Calculated properties

| compound | symmetry | case | experiment | theory | remark | result |
|---|---|---|---|---|---|---|
| AuIrSn4 | P4/mmm, tetragonal | - | - | DFT-LDA | - | average DOS within approximately ±0.2 eV of the Fermi level 0.399 states/eV per atom |
| I6InRb2Sb | R3, rhombohedral | P = 1 GPa | - | HISS+SOC | - | computed minimum direct band gap 0.357 eV |
| CaNiZnAl2 | I4mm | - | - | GGA-PBEsol | - | ΔH_f -0.36 eV atom⁻¹ |
| Sr2SnPbO6 | Cm | - | - | r2SCAN+rVV10 | - | ΔH_mix relative to SrSnO3 (C2/m) and SrPbO3 (C2/m) 2.773 meV/atom |
| Cu2Ti | Cmcm, orthorhombic | - | - | GGA-PBEsol | - | ΔH_f -0.13 eV atom⁻¹ |
| Ba5OSb2Se | P4/mmm, tetragonal | - | - | GGA-PBEsol | - | B_0 38 GPa |
| Sc6O | P-31m | at 2 GPa | - | MACE-MPA-0 (machine-learned potential) | - | min. optical phonon freq. at Γ (imag. as negative) 147.1 cm^-1 |
| Li3O4Ta | C2/m, monoclinic | -1% (001) biaxial strain | unstrained Li3O4Ta (alloy, Fm-3m): band gap = 4.65 eV | HSE | - | computed E_g 3.71 eV |
| S2Te2TiW | P3m1, trigonal | - | - | r2SCAN+rVV10 | - | ΔH_f -0.76 eV atom⁻¹ |
| AgCu3O2 | P2 | on the lattice of InCu3O2 | - | GGA-PBEsol | - | computed E_g 0.26 eV |
| HfZrRh2As2 | R3m | - | - | PBEsol on HSE06 bands + SOC | - | orientation-averaged electron mobility at 300 K 86.37 cm2/V·s; 300 K electron mobility parallel to the basal plane 86.30 cm2/V·s; c-axis component of the electron mobility tensor at 300 K 86.53 cm2/V·s; Tr(μ_h)/3 at T = 300 K 213.7 cm2/V·s; hole drift mobility μ_p (⊥ c, T = 300 K) 208.7 cm2/V·s; μ_h (∥ c, 300 K) 223.6 cm2/V·s |
| Cu2InScO4 | C2/m | - | - | DFT-LDA | - | average volume per atom 12.9 Å^3/atom |
| AgPdTi6 | Pm-3, cubic | - | - | r²SCAN | - | B_0 137 GPa |
| Cu3Ir | P-6m2, hexagonal | - | - | MACE-MPA-0 (machine-learned potential) | - | B_0 169 GPa |
| N3TaTi2 | Immm, orthorhombic | - | - | PET-OMat-S (machine-learned potential) | - | ΔH_f -1.53 eV atom⁻¹ |
| B3PAsSb | P3m1 | -0.8% uniaxial strain along [0001] | - | sX-LDA | - | computed minimum direct band gap 1.837 eV |
| ScSi | Cmcm, orthorhombic | keeping the YSi lattice | - | r2SCAN+rVV10+SOC | - | computed E_g 0.00 eV |
| Ir2O3 | R-3c, rhombohedral | - | - | MACE-MPA-0 (machine-learned potential) | without LO-TO splitting | highest Γ-point phonon frequency 505 cm^-1 |
| HfSe4Ti | P2/m, monoclinic | +1% (100) biaxial strain | - | HSEsol | - | computed minimum direct band gap 0.667 eV |
| SnGe4Pb7 | P3m1 | - | - | r²SCAN | - | average volume per atom 28.6 Å^3/atom |
| TiZr | P-3m1, trigonal | (4+4) SL | - | HSE12 | - | computed E_g 0.00 eV |
| BaSiSnSrZn2 | P3m1, trigonal | - | - | r2SCAN+SOC | - | ΔH_f -0.53 eV atom⁻¹ |
| B2NP | I-42d | - | - | r²SCAN | - | average volume per atom 8.6 Å^3/atom |
| Fr2S3 | Cmc21, orthorhombic | - | - | r²SCAN | - | reciprocal of the direction-averaged inverse hole effective mass 3.723 m_0; ω_max(Γ) of the simulation cell 463.8 cm^-1 |
| MgOSc2Zr | P4/mmm, tetragonal | - | - | MS2 | - | ΔH_f -1.20 eV atom⁻¹ |
| AlFrTe2 | P63/mmc, hexagonal | - | - | r²SCAN | - | low-frequency dielectric constant 14.5 |
| YInSc2B2N6 | Cm | - | - | r²SCAN | - | min. optical phonon freq. at Γ (imag. as negative) -298.1 cm^-1 |
| Br2CdCl2Li2 | Cmmm, orthorhombic | - | - | r2SCAN+D4 | - | average volume per atom 22.3 Å^3/atom |
| Cu2GeHgSe2Te2 | Fmm2, orthorhombic | +1.6% (010) biaxial strain | - | PET-OMAD-S (machine-learned potential) | - | average volume per atom 25.9 Å^3/atom |
| AlNaO2 | I-42d, tetragonal | - | AlNaO2 (Pna21): refractive index = 1.566 (at 589 nm) | r²SCAN | - | min. optical phonon freq. at Γ (imag. as negative) 144.9 cm^-1; mean clamped-ion dielectric constant 2.522; orientationally averaged refractive index in the long-wavelength limit 1.588; birefringence Δn (n_e − n_o) 0.026 |
| lithium niobate-type MgO3Ti | - | - | MgO3Ti (R-3): Debye temperature = 687 K (from elastic constants, from the density and sound velocities measured by Liebermann); MgO3Ti (ilmenite structure, R-3): longitudinal speed of sound = 8.38 km/s (polycrystal), transverse speed of sound = 4.49 km/s (polycrystal) | rigid-ion Morse (force field) | - | elastic constant C44 97.92 GPa; Hill-averaged Poisson ratio 0.274; longitudinal wave speed c_L in a polycrystal 9.265 km/s; shear sound speed (polycrystalline) 5.170 km/s; θ_D^el 788.0 K |
| LuO2Rb | P63/mmc, hexagonal | - | - | PET-OMAD-S (machine-learned potential) | without LO-TO splitting | highest Γ-point phonon frequency 470 cm^-1 |